Computed values

At the r²SCAN+U level, AgMnVO₅ [Pbam] shows a cell volume per atom of 11.2 Å3/atom.
At the r2SCAN meta-GGA level, Mg₁₃Se₇S₆ [R3̄] shows a cell volume per atom of 19.1 Å3/atom.
According to r²SCANh, double perovskite tricalcium tungstate has a cell volume per atom of 12.8 Å3/atom. Measurements on it find a volume of 12.91 Å³/atom (diffraction).
According to DFT (PBEsol), DyCu₂Al₂ [I4/mmm] has a cell volume per atom of 16.7 Å3/atom.
According to r²SCAN+U, MgFeV₂O₇ [Cc] has a cell volume per atom of 13.5 Å3/atom.
According to DFT (PBEsol), Li₂HfPt₂Ag [P4/mmm] has a cell volume per atom of 15.4 Å3/atom.
According to r2SCAN meta-GGA, YTa₂NbO₆ [Ama2] has a cell volume per atom of 12.7 Å3/atom.
According to r²SCANh, Pb₂HfO₄ [P4₂/mbc] has a cell volume per atom of 18.0 Å3/atom.
According to r2SCAN meta-GGA, Ti₃MoN₄ [P6₃/mmc] has a cell volume per atom of 9.6 Å3/atom.
According to HSE06 hybrid DFT, K₃Mn₂O₈ [R3m] has a cell volume per atom of 16.2 Å3/atom.
At the r2SCAN meta-GGA level, Mg₄HfN₄ [P3̄m1] shows a cell volume per atom of 12.5 Å3/atom.
According to r²SCAN+rVV10, KAl3SnP4 [R3m] has a cell volume per atom of 23.0 Å3/atom.
According to r²SCAN+rVV10, KAlO2 [Pbca] has a cell volume per atom of 14.1 Å3/atom. Experiment gives it a volume of 14.35 Å³/atom (300 K, diffraction).
According to r2SCAN meta-GGA, CsMoBr4 [R3m] has a cell volume per atom of 36.0 Å3/atom.
According to r2SCAN meta-GGA, MgRuSn₄ [I4/mcm] has a cell volume per atom of 21.6 Å3/atom. Measurements on it find a volume of 21.21 Å³/atom (diffraction).
At the r2SCAN meta-GGA level, Pd4Cu5Ge [P-1] shows a cell volume per atom of 13.2 Å3/atom.